First-principles data

Crystal	Space group	Case	lab value	Theory	Remark	Bulk modulus B [GPa]
Ag5CuSn2	Pmm2	-	-	MACE-MPA-0 (machine-learned potential)	-	68
marcasite-type ruthenium diarsenide	-	-	-	WC	-	167
Ca2Hg3Ge	R-3m	-	-	PET-OMat-S (machine-learned potential)	-	49
InGaAlP3	Imm2	on the lattice of InGaAlAs3	-	PET-OMat-S (machine-learned potential)	-	39
Bi2RuScO6	R3	-	-	MACE-MPA-0 (machine-learned potential)	-	96
SnSi3CGe3	Pmm2	-	-	PET-OMAD-S (machine-learned potential)	-	85
orthorhombic perovskite rubidium niobate	-	-	-	GGA-PBEsol	-	107
ordered Cd0.5Zn0.5Te	I-42d	-	-	Stillinger-Weber (force field)	-	48
K2PtH4	I4/mmm	-	-	GGA-PBEsol	-	18
calcium digermanide (CaGe2)	P-3m1	-	-	PET-OMat-S (machine-learned potential)	-	51
1T-platinum diselenide	P-3m1	-	-	r2SCAN+rVV10	-	43
ordered In0.5Al1.5O3	R3	-	-	MACE-MPA-0+D3(BJ) (machine-learned potential)	-	212
bcc Fe	Im-3m	-	bulk modulus = 160 GPa (bcc)	r2SCAN meta-GGA	-	176
cubic BaVO3	-	-	-	GGA-PBEsol	-	188
Cs4SnS4	P-43m	-	-	PET-MAD-S 1.6 (machine-learned potential)	-	15
Co2PdNi	Cmmm	-	-	EAM (force field)	-	167
Cu2HgSiTe4	Aem2	-	-	DFT-LDA	-	59
Mn3Pd	Pm-3m	-	-	SevenNet-l3i5 (machine-learned potential)	not the ground state	303
Zn2HfSiO6	R3	-	-	SevenNet-l3i5 (machine-learned potential)	-	134
ordered In0.75Ga0.25As	P-43m	-	-	GGA-PBE	-	51
Cd2GeSiO6	R3	-	-	SevenNet-0 (machine-learned potential)	-	152
Na3Cl2Br	Immm	-	-	GGA-PBE	-	23
La2Ni8ZnGa	P-6m2	-	-	MACE-MPA-0 (machine-learned potential)	-	121
CrTaC2	P4/mmm	-	-	MACE-MPA-0 (machine-learned potential)	-	290
half-Heusler yttrium platinum bismuthide	-	-	-	GGA-PBEsol	-	98
ordered NbAs0.25P0.75	P1	-	-	PET-MAD-S 1.6 (machine-learned potential)	-	166
PtCo2Si6	Immm	-	-	SevenNet-l3i5 (machine-learned potential)	-	152
chalcopyrite cadmium tin arsenide	-	-	-	PBE+D3(BJ)	-	52
MnFeNi2	I-4m2	-	-	MEAM (force field)	-	167
3R graphite (carbon)	-	started as R-3m (form 1)	C (diamond, Fd-3m): bulk modulus = 443 GPa	rVV10	-	156
Zn3Ga2O6	R3m	-	-	MACE-MPA-0 (machine-learned potential)	-	151
LaCeB8C4	I4/mmm	-	-	PET-OMat-S (machine-learned potential)	-	220